DFT (LDA) gives hcp Kr (at 1.5 GPa) a computed smallest direct gap of 6.789 eV. Experiment gives Kr (solid, Fm-3m) at ambient pressure a band gap of 11.61 eV. DFT-PBEsol gives a 2D slab of ordered GeSe$_{0.5}$Te$_{0.5}$ (+1.5% biaxial strain in its plane) a computed smallest direct gap of 0.827 eV. r2SCAN+rVV10 gives CSe2 (P42/mnm) (at 2 GPa) a computed smallest direct gap of 1.927 eV. M08-HX gives Sb$_{2}$O$_{3}$ (P6$_{3}$mc, No. 186) a computed smallest direct gap of 4.121 eV. When Sb2O3 (Pccn) is measured, the band gap is 3.32 eV (powder, UV-Vis diffuse reflectance). ωB97X gives Ag3TeSe3Br (R3m) a computed smallest direct gap of 6.211 eV. HSEsol predicts that TlSbF$_{6}$ (R$\bar{3}$, No. 148) has a computed smallest direct gap of 5.497 eV and a hole mass (harmonic mean over directions) of 3.467 m_e. MS2 gives the strontium tantalum oxide Sr$_{2}$Ta$_{2}$O$_{7}$ (C2/m, No. 12) (on the lattice of Sr2Bi2O7) a computed smallest direct gap of 4.497 eV. In experiments on unstrained Sr2Ta2O7 (Cmcm), the band gap is 4.5 eV. hybrid DFT (HSE06) predicts that ordered Ba$_{0.5}$Sr$_{0.5}$Te (P4/mmm, No. 123) has a computed smallest direct gap of 2.383 eV. DD-RSH-CAM predicts that InGa3Al4N8 (P3m1) (+2.25% uniaxial strain along [0001]) has a computed smallest direct gap of 2.801 eV. r2SCAN+D3(BJ) gives 36H-SiC (P3m1, No. 156) (-0.75% biaxial strain in the (0001) plane) a computed smallest direct gap of 3.357 eV. As measured, unstrained SiC (3C, F-43m) has a smallest direct gap of 6.0 eV (298 K). SCAN+rVV10 predicts that ordered Cd$_{0.4}$Zn$_{0.6}$Se (I$\bar{4}$m2, No. 119) has a computed smallest direct gap of 1.213 eV. hybrid DFT (HSE06) predicts that TiGeSe$_{4}$O$_{12}$ (P$\bar{1}$, No. 2) has a computed smallest direct gap of 4.549 eV. hybrid DFT (HSE06) gives the lithium cerium nitride Li$_{2}$CeN$_{2}$ (P$\bar{3}$m1, No. 164) a computed smallest direct gap of 2.815 eV. hybrid DFT (HSE06) predicts that Mg$_{2}$Pb$_{3}$Se$_{3}$S$_{2}$ (Imm2, No. 44) (+1.5% uniaxial strain along [100]) has a computed smallest direct gap of 1.485 eV, an energy relative to the unstrained cell of 1.263 meV/atom and a uniaxial stress, positive in tension of 1.166 GPa. B3PW91 gives CdBe$_{3}$S$_{3}$Se (Pmm2, No. 25) a computed smallest direct gap of 4.031 eV. hybrid DFT (HSE06) predicts that Na$_{2}$ZnSiS$_{4}$ (Pc, No. 7) (on the lattice of Ag2ZnSiS4) has a computed smallest direct gap of 4.944 eV. HISS+SOC predicts that C4H6AuF6N2P (Pa-3) (+2% uniaxial strain along [110]) (remark: doubtful: the cells may differ in a second way, such as a distortion that only some of them made, so their differences needn't come from the stated change) has a computed smallest direct gap of 6.095 eV. hybrid DFT (HSE06) predicts that Ca2SrAl2As4 (C2/m) (remark: doubtful) has a computed smallest direct gap of 0.683 eV. evGW0@r2SCAN gives Ge$_{2}$H$_{6}$O$_{2}$S (Cmcm, No. 63) a computed smallest direct gap of 5.745 eV. DFT-PBEsol predicts that CdSn$_{3}$S$_{3}$Se (R3m, No. 160) (remark: doubtful: the gap is so narrow that the bands may be crossed or inverted) has a computed smallest direct gap of 0.103 eV. hybrid DFT (HSE06) gives wolframite-type MgWO$_{4}$ (+1% biaxial strain in the (001) plane) a computed smallest direct gap of 4.952 eV, a hole mass (harmonic mean over directions) of 2.403 m_e, an energy relative to the unstrained cell of 1.463 meV/atom and a mean in-plane stress, positive in tension of 2.503 GPa. When unstrained MgWO4 (P2/c) is measured, the band gap is 4.95 eV (77 K, excitation threshold of thermally stimulated luminescence). DFT (LDA) predicts that C$_{12}$H$_{16}$Cl$_{4}$N$_{2}$O$_{6}$Pt (P$\bar{1}$, No. 2) has a computed smallest direct gap of 1.477 eV. hybrid DFT (HSE06) gives Sr$_{2}$TaNO$_{3}$ (Immm, No. 71) (+3% biaxial strain in the (001) plane, other dimensions held) a computed smallest direct gap of 1.825 eV and a mean in-plane stress, positive in tension of 9.407 GPa. TASK predicts that Cd$_{2}$BiSbO$_{6}$ (R$\bar{3}$, No. 148) (on the lattice of Zn2BiSbO6) has a computed smallest direct gap of 3.451 eV.